trigonal hafnium titanium molybdenum nitride (HfTiMoN3) (P3m1, trigonal) by PBEsol => unit cell dimension a 3.062 Å, lattice parameter c 7.517 Å, mass density 9.912 g/cm³, mean nearest-neighbor separation 2.152 Å, shortest Hf–neighbor distance in the first coordination shell 2.189 Å, largest Hf–ligand distance in the first coordination shell 2.202 Å
tetragonal intermetallic Y4Co2NiAl16 (P4/mmm, tetragonal) by PBE => unit cell dimension a 6.026 Å, lattice parameter c 11.18 Å
In3GaAsSb3 (Cm), +1.5% uniaxial strain along [100] by PBEsol => unit cell dimension a 14.96 Å, lattice constant b 4.455 Å, lattice parameter c 7.719 Å, mass density 5.606 g/cm³, mean nearest-neighbor separation 2.657 Å, shortest In–neighbor distance in the first coordination shell 2.658 Å
orthorhombic intermetallic PdAuSn8 (C222, orthorhombic), (001)-plane biaxial strain: +0.75% by PBE => unit cell dimension a 6.626 Å, lattice constant b 11.78 Å, lattice parameter c 6.567 Å, mass density 8.116 g/cm³, mean nearest-neighbor separation 2.842 Å, shortest Au–neighbor distance in the first coordination shell 2.908 Å
rhombohedral K4ZnAsP (R3m, rhombohedral) by r²SCAN => unit cell dimension a 5.683 Å, lattice parameter c 26.48 Å, mass density 2.204 g/cm³, mean nearest-neighbor separation 2.862 Å, shortest Zn–neighbor distance in the first coordination shell 2.192 Å, largest Zn–ligand distance in the first coordination shell 2.289 Å
tetragonal lanthanum yttrium gallium oxide (LaYGa2O6) (P4/mmm, tetragonal), under 6 GPa pressure by PBEsol => unit cell dimension a 3.793 Å, lattice parameter c 7.580 Å, mass density 7.053 g/cm³, mean nearest-neighbor separation 2.045 Å, shortest O–neighbor distance in the first coordination shell 1.872 Å, largest O–ligand distance in the first coordination shell 1.918 Å
monoclinic HfZr4C2N3 (Cm, monoclinic), (001)-plane biaxial strain: -2.4% by PBE => unit cell dimension a 10.61 Å, lattice constant b 3.197 Å, lattice parameter c 8.088 Å, mass density 8.434 g/cm³, mean nearest-neighbor separation 2.264 Å, shortest C–neighbor distance in the first coordination shell 2.245 Å
orthorhombic lead cadmium tin sulfide (Pb3CdSn2S6) (Cmmm, orthorhombic) by r²SCAN => unit cell dimension a 5.876 Å, lattice constant b 17.41 Å, lattice parameter c 5.874 Å, mass density 6.432 g/cm³, mean nearest-neighbor separation 2.810 Å, shortest Pb–neighbor distance in the first coordination shell 2.858 Å
MnFe2Co (R-3m) by PBE (remark: doubtful) => unit cell dimension a 2.494 Å, lattice parameter c 24.45 Å, mass density 8.531 g/cm³, mean nearest-neighbor separation 2.489 Å, shortest Co–neighbor distance in the first coordination shell 2.494 Å, largest Co–ligand distance in the first coordination shell 2.503 Å
tetragonal intermetallic SmFe9Cd2 (P4/mbm, tetragonal) by PBE => unit cell dimension a 8.421 Å, lattice parameter c 5.030 Å
trigonal gallium aluminum nitride (GaAlN2) (P3m1, trigonal), (0001)-plane biaxial strain: -2% by PBE => unit cell dimension a 3.109 Å, lattice parameter c 15.56 Å, mass density 4.769 g/cm³, mean nearest-neighbor separation 1.907 Å, shortest Ga–neighbor distance in the first coordination shell 1.925 Å, largest Ga–ligand distance in the first coordination shell 1.978 Å
rhombohedral chromium silver oxide (Cr8AgO13) (R-3, rhombohedral) by PBE+U => unit cell dimension a 7.824 Å, lattice parameter c 13.92 Å
hexagonal GeSiO4 (P-6m2, hexagonal), under 8 GPa pressure by r²SCAN => unit cell dimension a 5.323 Å, lattice parameter c 8.686 Å, mass density 2.566 g/cm³, mean nearest-neighbor separation 1.603 Å, shortest Ge–neighbor distance in the first coordination shell 1.682 Å, largest Ge–ligand distance in the first coordination shell 1.683 Å
SnMoTe4 (P3m1) by r²SCAN+rVV10 => unit cell dimension a 3.858 Å, lattice parameter c 13.66 Å, mass density 6.839 g/cm³, mean nearest-neighbor separation 2.841 Å
tetragonal barium tin titanium oxide (Ba3SnTi2O9) (P4/mmm, tetragonal) by PBE => unit cell dimension a 4.078 Å, lattice parameter c 12.19 Å, mass density 6.311 g/cm³, mean nearest-neighbor separation 2.178 Å, shortest Sn–neighbor distance in the first coordination shell 2.039 Å, largest Sn–ligand distance in the first coordination shell 2.134 Å
La2FeAlO6 (P4/mmm) by PBEsol => unit cell dimension a 3.777 Å, lattice parameter c 7.614 Å, mass density 6.981 g/cm³, mean nearest-neighbor separation 2.041 Å, shortest Al–neighbor distance in the first coordination shell 1.876 Å, largest Al–ligand distance in the first coordination shell 1.888 Å
TiAl2 (Cmcm) by PBEsol => unit cell dimension a 3.938 Å, lattice constant b 12.84 Å, lattice parameter c 3.758 Å, mass density 3.559 g/cm³, mean nearest-neighbor separation 2.722 Å; vs experimental value: TiAl2 (I41/amd): density = 3.512 g/cm³ (X-ray density)
RhCo (P-3m1), +0.5% uniaxial strain along [11-20] by PBE => unit cell dimension a 2.654 Å, lattice parameter c 8.379 Å, mass density 10.48 g/cm³, mean nearest-neighbor separation 2.522 Å, shortest Rh–neighbor distance in the first coordination shell 2.585 Å, largest Rh–ligand distance in the first coordination shell 2.761 Å
monoclinic CaBrCl (calcium bromide chloride) (P2/m, monoclinic), (001)-plane biaxial strain: +1.2% by PBEsol => unit cell dimension a 6.604 Å, lattice constant b 4.273 Å, lattice parameter c 6.462 Å, mass density 2.839 g/cm³, mean nearest-neighbor separation 2.772 Å, shortest Br–neighbor distance in the first coordination shell 2.867 Å
trigonal magnesium zinc oxide (MgZn7O8) (P3m1, trigonal), (0001)-plane biaxial strain: -2% by PBEsol => unit cell dimension a 3.179 Å, lattice parameter c 21.24 Å, mass density 5.448 g/cm³, mean nearest-neighbor separation 1.960 Å, shortest Mg–neighbor distance in the first coordination shell 1.944 Å, largest Mg–ligand distance in the first coordination shell 1.970 Å
orthorhombic intermetallic Ti2W3 (Fmmm, orthorhombic), (010)-plane biaxial strain: -0.75% by r²SCAN => unit cell dimension a 3.149 Å, lattice constant b 4.541 Å, lattice parameter c 22.17 Å, mass density 13.56 g/cm³, mean nearest-neighbor separation 2.706 Å, shortest W–neighbor distance in the first coordination shell 2.689 Å
FeB-type YNi by PBEsol => unit cell dimension a 7.044 Å, lattice constant b 4.068 Å, lattice parameter c 5.393 Å, mass density 6.343 g/cm³, mean nearest-neighbor separation 2.655 Å, shortest interatomic distance involving Ni 2.478 Å; vs experimental value: a = 7.156, b = 4.124, c = 5.515 Å (diffraction, on the paper's own axes)
Pb2HfTiO6 (Pmm2), +1% biaxial strain in the (001) plane by PBEsol => unit cell dimension a 4.053 Å, lattice constant b 8.010 Å, lattice parameter c 4.162 Å, mass density 9.055 g/cm³, mean nearest-neighbor separation 2.043 Å, shortest O–neighbor distance in the first coordination shell 1.763 Å
Ba2La2MnO6 (I4/mmm), -1% uniaxial strain along [110] by PBEsol => unit cell dimension a 3.764 Å, lattice parameter c 25.44 Å, mass density 6.481 g/cm³, mean nearest-neighbor separation 2.262 Å, shortest Mn–neighbor distance in the first coordination shell 1.882 Å, largest Mn–ligand distance in the first coordination shell 1.882 Å